First-principles data

ordered GaTe<sub>0.5</sub>Se<sub>0.5</sub> (R3m) | rev-vdW-DF2 | volume 28 Å³ per atom
NbW<sub>3</sub>Se<sub>8</sub> (Pmm2) | LDA | volume 20 Å³ per atom
SnPbGe<sub>2</sub>Se<sub>4</sub> (P4/mmm) | LDA | volume 24 Å³ per atom
zincblende zinc selenide | revPBE | volume 24 Å³ per atom [lab value: volume = 22.55 Å³/atom (diffraction)]